When a free-standing 2D crystal of rhombohedral antimony selenide (3 layers) is calculated with r2SCAN+D4, the valence band maximum below the vacuum level is 5.3 eV. Measurements on Sb2Se3 (orthorhombic, Pbnm setting, Pnma) find an ionisation energy of 5.13 eV ((100) face, XPS valence band edge and secondary electron cut-off). When the (11-20) surface of NaNbO3 (R3c) (11.0 Å film) is calculated with HSE06@PBE, the valence band maximum below the vacuum level is 7.7 eV. We ran PBEsol+D3 on the α-lithium aluminate (11-20) surface (12.7 Å film) and found that its valence band maximum below the vacuum level is 5.9 eV. When the Cd5SSe4 (100) surface (Imm2) (4.3 Å film) is calculated with r²SCAN, the valence band maximum below the vacuum level is 6.0 eV.